With PET-OMATPES (a learned potential that was trained on r²SCAN), at its own relaxed structure and not DFT's, we obtain for tricadmium diarsenide (Cd3As2) (space group I41/acd, #142) a formation energy per atom of -0.18 eV/atom. In the lab, it shows a formation enthalpy of -56.01 kJ/mol, or -0.1161 eV/atom (emf of a molten-salt cell). With r²SCAN0, we obtain for L12 TaRh3 (space group Pm-3m, #221) a unit-cell parameter a of 3.835 Å. As measured, TaRh3 (Pm-3m) has a = 3.86 Å (L1_2). Calculations on NiWO4 (space group P2/c) with DFT-LDA yield a unit-cell parameter a of 4.450 Å, a lattice constant b of 5.541 Å, a unit cell dimension c of 4.848 Å and an angle between the a and c axes of 89.83 deg. Experiment gives it a = 4.6, b = 5.666, c = 4.912 Å (powder X-ray diffraction, on the paper's own axes). Calculations on orthorhombic SrPbO3 (space group Pnma) with DFT (PBE) yield a mean atomic volume of 15.3 Å3/atom. When it is measured, the volume is 14.54 Å³/atom (diffraction). With vdW-DF2, we obtain for zinc-blende ZnS (space group F-43m, #216) a C33 of 83.8 GPa, a C44 of 41.4 GPa and a C66 of 41.4 GPa. Experiment gives it a C44 of 46 GPa (cubic). Calculations on stannite copper cobalt tin sulphide with PBE+D3 (remark: D3 may have made this false) yield a spin magnetic moment μS on the cobalt atom of 1.87 μ_B. With r²SCAN0, we obtain for ytterbium(III) phosphate (YbPO4) (space group I41/amd, #141) a mean atomic volume of 11.5 Å3/atom. As measured, it has a volume of 11.52 Å³/atom (diffraction). With r²SCAN0, we obtain for Nb3Se5Cl7 (space group P21/m, #11) (lattice parameters and atomic positions from r2SCAN+rVV10) a calculated band-gap energy of 2.95 eV. In experiments on it, the band gap is 1.49 eV (monoclinic, 300 K). Calculations on demicheleite-(Br) (BiSBr) (space group Pnma) (on the r2SCAN+rVV10 structure) with DD-r²SCANH with spin-orbit coupling yield a calculated band-gap energy of 2.31 eV. As measured, BiSBr (Pnma) has a band gap of 1.95 eV (experimental value quoted from Springer Materials). With HSE06+D3, we obtain for β-iron disilicide a spin magnetic moment μS on the iron atom of 0.00 μ_B. Calculations on Na2In2GeS6 (space group Cc, #9) (lattice parameters and atomic positions from r2SCAN+rVV10) with DD-RSH-CAM with spin-orbit coupling yield a calculated minimum direct energy gap of 4.27 eV. Experimentally, it has a band gap of 3.17 eV (powder, 298 K, UV-vis diffuse reflectance). Calculations on triniobium octabromide (Nb3Br8) (space group R-3m, #166) with HSEsol (remark: in its own antiferromagnetic order) yield a net magnetic moment μ of 0.00 μ_B/atom.